[PET-MAD-S 1.6 (machine-learned potential)] AuAg₈ [I4/mmm, tetragonal]: mean atomic volume = 17.5 Å³ per atom
[r²SCAN+rVV10] ZrPt₆Cu [P4/mmm, tetragonal], at 16 GPa: mean atomic volume = 14.4 Å³ per atom
[PBEsol] Mo₂WCo₅Ni₄ [Pmm2, orthorhombic], at 2 GPa: mean atomic volume = 11.2 Å³ per atom
[MACE-MPA-0 (machine-learned potential)] MgNiGaO₄ [Imma, orthorhombic], +0.5% biaxial strain in the (100) plane: mean atomic volume = 10.3 Å³ per atom
[HSE06] PuS [Pm3̄m, cubic]: mean atomic volume = 20.9 Å³ per atom; vs expt.: PuS (Fm-3m): volume 21.21 Å³/atom (diffraction)
[r2SCAN] Tl₂SeCl₄Br₂ [I4/mmm, tetragonal], +3% biaxial strain in the (001) plane: mean atomic volume = 29.3 Å³ per atom
[PBEsol] Ca₃In₂O₆ [I4/mmm, tetragonal]: mean atomic volume = 14.4 Å³ per atom
[HISS] TaW₄Mo₄ [I4/mmm, tetragonal]: mean atomic volume = 15.8 Å³ per atom
[r²SCAN+rVV10] Sn₃Ge₁₂Si [R3m, rhombohedral], +1.6% biaxial strain in the (0001) plane: mean atomic volume = 25.3 Å³ per atom
[PBEsol] ilmenite CdSnO₃ [R3̄, rhombohedral], +2% uniaxial strain along [11-20]: mean atomic volume = 13.0 Å³ per atom
[r²SCAN+rVV10] Sc₂FeAlC [P4/mmm, tetragonal], at 12 GPa: mean atomic volume = 13.8 Å³ per atom
[r2SCAN] BaCrO₄ [I4₁/a, tetragonal], at 10 GPa: mean atomic volume = 14.1 Å³ per atom; vs expt.: BaCrO4 (Pnma) at ambient pressure: volume 15.38 Å³/atom (diffraction)
[PBEsol] Hf₃Zr₂CrN₆ [P2/m, monoclinic], -1% uniaxial strain along [100]: mean atomic volume = 11.0 Å³ per atom
[PBEsol] Li₂CaNb₂O₇ [I4/mmm, tetragonal]: mean atomic volume = 11.5 Å³ per atom
[HSE06+D3] Bi₂OS₂ [P4/nmm, tetragonal], at 2 GPa: mean atomic volume = 21.0 Å³ per atom
[PET-OMat-S (machine-learned potential)] InPS₂Se₂ [P1, triclinic]: mean atomic volume = 28.4 Å³ per atom
[HSE06+D3] In₂GaTeSe₂ [Cm, monoclinic], -2% uniaxial strain along [100]: mean atomic volume = 30.2 Å³ per atom
[PBEsol] MgHg₄Se₂Te₃ [C2/m, monoclinic]: mean atomic volume = 25.3 Å³ per atom
[r2SCAN] epsilon-In₂S₃, -0.5% uniaxial strain along [11-20]: mean atomic volume = 22.3 Å³ per atom; vs expt.: unstrained In2S3 (R-3c): volume 21.83 Å³/atom (diffraction)
[PET-MAD-S 1.6 (machine-learned potential)] Pb₅CdSe₆ [P3̄m1, trigonal], at 2 GPa: mean atomic volume = 27.3 Å³ per atom
[r2SCAN] SrPbF₆ [R3̄, rhombohedral]: mean atomic volume = 13.5 Å³ per atom; vs expt.: SrPbF6 (P42/mmc): volume 15.20 Å³/atom (diffraction)
[OFR2] ScCo₂ [Fd3̄m, cubic]: mean atomic volume = 13.1 Å³ per atom; vs expt.: volume 13.63 Å³/atom (diffraction)
[r2SCAN] IrSn₄ [Ccce, orthorhombic], -2% uniaxial strain along [001]: mean atomic volume = 23.0 Å³ per atom; vs expt.: unstrained IrSn4 (I41/acd): volume 22.66 Å³/atom (diffraction)
[SevenNet-l3i5 (machine-learned potential)] Ti₃IrPd₂Ge₂Si [Amm2, orthorhombic]: mean atomic volume = 15.5 Å³ per atom